DFT results

- 6H-cadmium diiodide [P-3m1]: PBE+D3(BJ) average volume per atom 36 Å³/atom; vs measured: CdI2 (P3m1): volume = 35.45 Å³/atom (diffraction)
- InN (indium mononitride) [F-43m], +1% biaxial strain in the (111) plane: PET-MAD-S 1.6 (machine-learned potential) average volume per atom 16 Å³/atom; vs measured: unstrained InN (P63mc): volume = 15.39 Å³/atom (diffraction)
- Cr2 Ge5 Ti4 [Ibam]: DFT-PBE average volume per atom 15 Å³/atom
- rock-salt strontium monotelluride [Fm-3m], +0.8% biaxial strain in the (001) plane: DFT-PBEsol average volume per atom 37 Å³/atom
- Mo1 Nb1 [Cmmm]: DFT-PBE average volume per atom 17 Å³/atom
- Li2O (dilithium oxide) [Fm-3m], +2.4% biaxial strain in the (110) plane: DFT-PBEsol average volume per atom 8 Å³/atom; vs measured: unstrained Li2O (Fm-3m): volume = 8.23 Å³/atom (diffraction)
- Pt1 S4 Sn1 [P2/m]: rev-vdW-DF2 average volume per atom 21 Å³/atom
- As1 Ca2 F1 [R-3m]: DFT-PBE average volume per atom 23 Å³/atom
- lautite (CuAsS): DFT-PBE average volume per atom 20 Å³/atom; vs measured: volume = 19.37 Å³/atom (diffraction)
- Hg1 Ru2 Si1 [P4/mmm], -1.2% uniaxial strain along [110]: PET-MAD-S 1.6 (machine-learned potential) average volume per atom 15 Å³/atom
- PbSnO3 (lead metastannate) [R3m]: WC average volume per atom 14 Å³/atom; vs measured: PbSnO3 (Fd-3m): volume = 15.39 Å³/atom (diffraction)
- NiCu5 [C2/m], +2% biaxial strain in the (001) plane: DFT-r2SCAN average volume per atom 12 Å³/atom
- Mo3 Re1 S8 [Imm2], -2.4% uniaxial strain along [100]: PBE+D3(BJ) average volume per atom 17 Å³/atom
- Al3 Cu3 Ir2 [P-6m2], at 6 GPa: DFT-PBE average volume per atom 14 Å³/atom
- Hf1 Se5 W1 [Pmn2_1], at 2.5 GPa: PET-MAD-S 1.6 (machine-learned potential) average volume per atom 29 Å³/atom
- Pb3NSb [Pm-3m]: DFT (LDA) average volume per atom 25 Å³/atom
- C3 Si1 [P3m1]: Tersoff (force field) average volume per atom 9 Å³/atom
- Al1 Ga3 In2 P6 [Cm]: DFT-PBEsol average volume per atom 22 Å³/atom
- ordered Si1.5Ge0.5C [Cmc2_1]: PET-MAD-S 1.6 (machine-learned potential) average volume per atom 13 Å³/atom
- Ni1 Si2 Ta1 [P4/mmm]: DFT-PBEsol average volume per atom 13 Å³/atom
- NbO2 [I41/amd], -1% biaxial strain in the (001) plane: DFT-r2SCAN average volume per atom 12 Å³/atom; vs measured: unstrained NbO2 (I41/a): volume = 11.72 Å³/atom (diffraction)
- KLiTaNbO6 [R3]: DFT-PBE average volume per atom 13 Å³/atom
- Al2 N1 P1 [P3m1]: PET-MAD-S 1.6+D3(BJ) (machine-learned potential) average volume per atom 15 Å³/atom
- titanium(IV) oxide(B), +1.6% biaxial strain in the (001) plane: Buckingham (force field) average volume per atom 12 Å³/atom; vs measured: unstrained TiO2 (P42/mnm): volume = 10.39 Å³/atom (diffraction)
- C7 Ta5 W2 [R-3m], +1.5% biaxial strain in the (0001) plane: PET-OMat-S (machine-learned potential) average volume per atom 11 Å³/atom
- O6 Sr2 Ti1 Zr1 [P4/mmm]: DFT-PBE average volume per atom 13 Å³/atom
- Pt2 Se6 Zr1 [P-3m1], +1% uniaxial strain along [1-100]: PBE+D3(BJ) average volume per atom 21 Å³/atom
- ordered Sn2.5Ge0.5C2 [R3m]: rev-vdW-DF2 average volume per atom 18 Å³/atom
- Ge1 Pt2 Ru2 Si3 [Pm]: DFT-PBE average volume per atom 15 Å³/atom
- Bi6 Se1 Te5 [P3m1], -2% uniaxial strain along [1-100]: DFT (LDA) average volume per atom 32 Å³/atom
- ZrNCl [R-3m], -4.5% biaxial strain in the (0001) plane: rev-vdW-DF2 average volume per atom 16 Å³/atom; vs measured: unstrained ZrNCl (R-3m): volume = 17.29 Å³/atom (diffraction)
- ordered Zr0.25Ti0.75Si [Pm], at 8 GPa: DFT-r2SCAN average volume per atom 15 Å³/atom